Computed values

* indium gallium oxide InGaO3 (#148), (0001) surface, 18.8 Å film: HSE06@PBE computed lowest direct bandgap 3.265 eV; vs experimental value: bulk InGaO3 (β-Ga2O3 type, C2/m): band gap = 3.3 eV (approximate)
* orthorhombic GeS, nanosheet, 2 layers: r2SCAN+rVV10 computed lowest direct bandgap 1.681 eV; vs experimental value: bulk GeS (Pnma): smallest direct gap = 1.6 eV (single crystal, room-temperature absorption)
* GeS2 (P3221), (10-11) surface, 8.0 Å film: PBE computed lowest direct bandgap 0.645 eV
* B1 PbTe: HSE03 computed lowest direct bandgap 0.896 eV; vs experimental value: smallest direct gap = 0.32 eV (rocksalt, 300 K, direct)
* SnGe3AsS2Cl (#6), nanosheet, 1 layer: rev-vdW-DF2 computed lowest direct bandgap 0.594 eV
* ordered SnS0.5Se0.5 (#11), nanosheet, 2 layers: PBE+rVV10L computed lowest direct bandgap 0.915 eV
* InS (P-6m2), sheet, 4 layers: PBE+D3(BJ) computed lowest direct bandgap 1.073 eV; vs experimental value: bulk InS (β, orthorhombic): smallest direct gap = 2.58 eV
* zinc-blende AlP: r²SCAN computed lowest direct bandgap 3.895 eV; vs experimental value: smallest direct gap = 3.62 eV (experimental value from Madelung's handbook)